First-principles data

CeNi2Al3 (P6/mmm, No. 191); HSEsol (remark: in its own antiferromagnetic order); magnetic moment per atom 0.00 μB/atom
NiTa2O6 (P42/mnm); AM05 (remark: in its own antiferromagnetic order); magnetic moment per atom 0.00 μB/atom
Ba2YCu3O7 (Pmmm); revPBE+D3; magnetic moment per atom 0.00 μB/atom
A15 niobium-three-tin; HSE06+D3; magnetic moment per atom 0.18 μB/atom
Heusler Mn2VAl (Fm-3m); revPBE; magnetic moment per atom 0.50 μB/atom; vs measured: saturation moment per atom = 0.485 μB (full Heusler, 5 K, magnetisation)
MnNi (P4/mmm, No. 123); AM05 (remark: in its own antiferromagnetic order); magnetic moment per atom 0.00 μB/atom
vanadyl molybdate (VMoO5) (P4/n, No. 85); DFT (LDA) (remark: in its own antiferromagnetic order); magnetic moment per atom 0.00 μB/atom
tetragonal cerium dicarbide (I4/mmm, No. 139); r2SCAN+rVV10 (remark: in its own antiferromagnetic order); magnetic moment per atom 0.00 μB/atom
L12 CrPt3 (Pm-3m); HSE06+D3 (remark: in its own antiferromagnetic order); magnetic moment per atom 0.00 μB/atom; vs measured: saturation moment per atom = 0.545 μB (Cu3Au type, 0 K, ordered state)
gillespite (BaFeSi4O10); r2SCANh (remark: in its own antiferromagnetic order); magnetic moment per atom 0.00 μB/atom
cobaltosic oxide (Co3O4) (Fd-3m, No. 227); r2SCAN+U (remark: in its own antiferromagnetic order); magnetic moment per atom 0.00 μB/atom
inverse spinel diiron nickel tetraoxide (Imma, No. 74); DFT-PBE; magnetic moment per atom 0.28 μB/atom; vs measured: NiFe2O4 (spinel, Fd-3m): saturation moment per atom = 0.329 μB (low temperature)
rhombohedral samarium metal; PBE0 (remark: 4f moments left out); magnetic moment per atom 0.01 μB/atom
rocksalt chromium(III) nitride; RPBE (remark: in its own antiferromagnetic order); magnetic moment per atom 0.00 μB/atom
TiNiSb (F-43m, No. 216); vdW-DF2; magnetic moment per atom 0.00 μB/atom
Sr (Fm-3m); HSEsol; magnetic moment per atom 0.16 μB/atom
karelianite (divanadium trioxide); PBE0 (remark: in its own antiferromagnetic order); magnetic moment per atom 0.00 μB/atom
CoCO3 (R-3c); revTPSS (remark: in its own antiferromagnetic order); magnetic moment per atom 0.00 μB/atom
GdRh2Si2 (I4/mmm, No. 139); hybrid DFT (HSE06) (remark: in its own antiferromagnetic order); magnetic moment per atom 0.00 μB/atom
distorted rutile molybdenum(IV) oxide; PBE0 (remark: in its own antiferromagnetic order); magnetic moment per atom 0.00 μB/atom
hexavanadium tridecaoxide (V6O13) (C2/m, No. 12); optB86b-vdW (remark: in its own antiferromagnetic order); magnetic moment per atom 0.00 μB/atom
L21 Ru2VGe; DFT (r2SCAN) (remark: in its own antiferromagnetic order); magnetic moment per atom 0.00 μB/atom
infinite-layer LaNiO2; LAK (remark: in its own antiferromagnetic order); magnetic moment per atom 0.00 μB/atom
MnGeO3 (Pbca); r2SCAN+D4 (remark: in its own antiferromagnetic order); magnetic moment per atom 0.00 μB/atom
CeCo3B2 (P6/mmm, No. 191); BEEF-vdW; magnetic moment per atom 0.00 μB/atom
spinel ZnFe2O4 (Fd-3m); DFT-PBEsol; magnetic moment per atom 0.29 μB/atom
jamesonite Pb4FeSb6S14; r2SCAN+D4 (remark: in its own antiferromagnetic order); magnetic moment per atom 0.00 μB/atom
kagome-staircase nickel orthovanadate; hybrid DFT (HSE06); magnetic moment per atom 0.15 μB/atom
h-yttrium manganate (P6_3cm, No. 185); PBE+D3 (remark: in its own antiferromagnetic order); magnetic moment per atom 0.00 μB/atom; vs measured: YMnO3 (hexagonal, P63cm): saturation moment per atom = 0.04 μB (in a saturating field, average per Mn over oxygen-deficient strained film on Al2O3 with coexisting ferromagnetic and antiferromagnetic regions, SQUID magnetometry)
Cu12Sb4S13 (I-43m); DFT (r2SCAN); magnetic moment per atom 0.07 μB/atom
iron thiophosphate (FePS3) (C2/m, No. 12); AM05 (remark: it relaxed far from the starting structure); magnetic moment per atom 0.76 μB/atom
MnP-type cobalt monophosphide; BEEF-vdW; magnetic moment per atom 0.00 μB/atom